compound & symmetry & observed & functional & result \\
\hline
rhombohedral Th3As4 & R-3m & Th3As4 (I-43d): band gap = 0.39 eV (experimental value quoted from Schoenes et al.) & HSE06 & calculated band gap 0.0 eV \\
ZrCuIn & P63/mmc & - & PBEsol & frequency of the lowest Γ-point optical mode (negative values denote imaginary frequencies) 58.17 cm-1; basal-plane resistivity due to electron-phonon scattering at room temperature 29.11 μΩ·cm; phonon resistivity ρph parallel to c at room temperature 43.36 μΩ·cm; e-ph coupling constant 0.257; electron mean free path λ (300 K) 8.815 nm \\